Compound; Symmetry; Case; Method; Remark; Result; experiment
Ag₄PdNiSn₂; Pm, monoclinic; (001) biaxial strain, ε = +1%; PBEsol; -; computed band gap 0.00 eV; -
ordered Al₀.₅In₀.₅N; P3m1, trigonal; -; PBE; doubtful; "mean electronic relative permittivity 6.433; long-wavelength refractive index (mean over directions) 2.536"; -
trigonal K₃NaCr₂O₈; -; under uniaxial strain of +3% in the [0001] direction; PBEsol; doubtful; hole mass (harmonic mean over directions) 3.902 m_e; -
ordered W₀.₃₇₅Mo₀.₆₂₅N; P3̄m1, trigonal; under uniaxial strain of -3% in the [11̄00] direction; PBEsol; -; volume 9.8 Å³ per atom; -
2H-WSe₂; -; -; GW (G₀W₀@PBE); -; computed smallest direct gap 1.988 eV; smallest direct gap = 1.62 eV (spectroscopic ellipsometry)
K₂Ag₂SeTe; P4mm, tetragonal; -; PBEsol; -; "shear modulus (Hill average) 13.65 GPa; Young's modulus (Hill average) 35.40 GPa; elastic constant C11 56.88 GPa; elastic constant C12 9.08 GPa; elastic constant C13 21.31 GPa"; -
Sb2Se3; -; sheet; LDA; -; mean in-plane Young's modulus of the sheet 73.90 N/m; -
Bi4O3S3; C2; -; PBE+D3; -; volume 21.2 Å³ per atom; -
InAsS₄; -; atomically thin sheet, in-plane εxx = εyy = +4%; r2SCAN+D3(BJ); -; electron affinity 6.56 eV; -
Pd₂Ni₂GeSi₃; Pm, monoclinic; -; PBE; -; volume 14.1 Å³ per atom; -
ordered GaSe₀.₅S₀.₅; P6̄m2, hexagonal; under uniaxial strain of -0.8% in the [11̄00] direction; HSE06@PBE; -; computed smallest direct gap 1.840 eV; -
VNbCN; P6̄m2, hexagonal; -; r2SCAN; -; formation energy -0.84 eV per atom; -
PdNi; P6̄m2, hexagonal; -; PET-OMat-S (machine-learned potential); -; volume 13.3 Å³ per atom; -
V2NiB; I-4; -; PBE; -; net magnetic moment 0.00 μB per atom; -
Ga2InN3; Immm; -; PBE; -; computed smallest direct gap 0.374 eV; -
ordered InTe₀.₅S₀.₅; Fmmm, orthorhombic; (100) biaxial strain, ε = -2%; PBE; -; volume 29.9 Å³ per atom; -
Ga3AlSb2As2; Pmm2; +3% biaxial strain in the (100) plane; PET-OMat-S (machine-learned potential); -; "energy relative to the unstrained cell 15.71 meV/atom; mean in-plane stress, positive in tension 3.023 GPa"; -
weberite-type Y₃TaO₇; C222₁, orthorhombic; -; WC; doubtful: it includes the strain energy of another functional's geometry; formation energy -3.51 eV per atom; -
Zr₂PtNiSn₂; R3m, rhombohedral; under uniaxial strain of -3% in the [11̄00] direction; GW (G₀W₀@PBE); -; computed band gap 0.77 eV; -
ZrTiSi2; Pmn21; -; LDA; doubtful: it includes the strain energy of another functional's geometry; formation energy -0.91 eV per atom; -
ordered Cd₀.₅Zn₀.₅Cl₂; C2/m, monoclinic; (100) biaxial strain, ε = -1.2%; PBE+D3(BJ); -; "lattice constant a 11.95 Å; lattice constant b 3.647 Å; lattice constant c 6.381 Å; density 3.885 g/cm³; mean distance to the nearest neighbour 2.503 Å; shortest distance from Cd to its first shell of neighbours 2.623 Å"; -
Cr₂TeO₆; P4₂/mnm, tetragonal; (001) biaxial strain, ε = +1.5%; HSE06; not the ground state; net magnetic moment 0.67 μB per atom; -
Pb₃STe₂; P3̄m1, trigonal; -; WC; -; bulk modulus 50 GPa; -
MnCoB; Pnma, orthorhombic; -; LDA; not the ground state; net magnetic moment 0.45 μB per atom; -